Simulation summary

Q: What does r²SCAN give for LaIr2Si2 (space group P4/nmm)?
A: The D<sub>calc</sub> is 10.93 g cm⁻³, the energy above the lowest-energy combination of other phases is 22 meV/atom, the cohesive energy E<sub>c</sub> is 6.61 eV atom⁻¹ and the DOS(E<sub>F</sub>) is 0.54 per eV per atom.

Task: estimate the a hydrogen-like model (on r2SCAN+rVV10's band mass) result for a Zn interstitial defect in BaGa<sub>2</sub>Sb<sub>2</sub> (space group Pnma) (remark: a hydrogen-like estimate).
Answer: donor CTL below the CB minimum 0.01 eV and depth of the deepest CTL from the closest band edge 0.03 eV

Task: estimate the r2SCAN+U result for Magnéli phase O<sub>17</sub>V<sub>9</sub>.
Answer: compression modulus 214 GPa

Task: estimate the r²SCAN result for Hg3Te2Se (space group Cc).
Answer: modulus of rigidity (G) 14 GPa and Young's modulus E 37 GPa

Q: What does r²SCAN give for a (170)-oriented CaIn<sub>2</sub>Ni surface (space group Cmcm) (non-spin-polarized)?
A: The E<sub>surf</sub> is 0.85 J m⁻².

Task: estimate the r2SCAN+rVV10 result for InMgPt (space group Pnma).
Answer: modulus of rigidity (G) 25 GPa and Young's modulus E 69 GPa

Q: What does r²SCAN give for BMg<sub>16</sub>N<sub>15</sub>Zr<sub>32</sub> (space group R-3m) (non-spin-polarized)?
A: The atomic volume is 18.2 Å^3/atom.

Q: What does r2SCAN+rVV10 give for AlOs (space group Pm-3m)?
A: The D<sub>calc</sub> is 13.48 g cm⁻³, the energy above the lowest-energy combination of other phases is 38 meV/atom, the cohesive energy E<sub>c</sub> is 6.59 eV atom⁻¹ and the DOS(E<sub>F</sub>) is 0.61 per eV per atom.
Measurements on it find a density of 13.288 g/cm³ (X-ray).

Q: What does r²SCAN give for a neutral O vacancy defect in Ruddlesden–Popper NaNdO<sub>4</sub>Ti (space group P4/nmm) (O-rich limit)?
A: The formation energy E<sub>f</sub> is 5.99 eV.

Q: What does r2SCAN, without spin-orbit coupling, over all directions give for barium zincate (space group P3<sub>1</sub>21)?
A: The average electron effective mass is 0.40 m_e.

Q: What does r2SCAN+rVV10 give for CsCl-type AlIr?
A: The enthalpy of formation is -1.02 eV atom⁻¹.
As measured, it has a formation enthalpy of -185.5 kJ/mol, or -0.9613 eV/atom (powder, direct synthesis calorimetry).

Q: What does r2SCAN+U+rVV10 give for Ti5Sn5O14 (space group P1)?
A: The net magnetization is 0.00 μB/atom.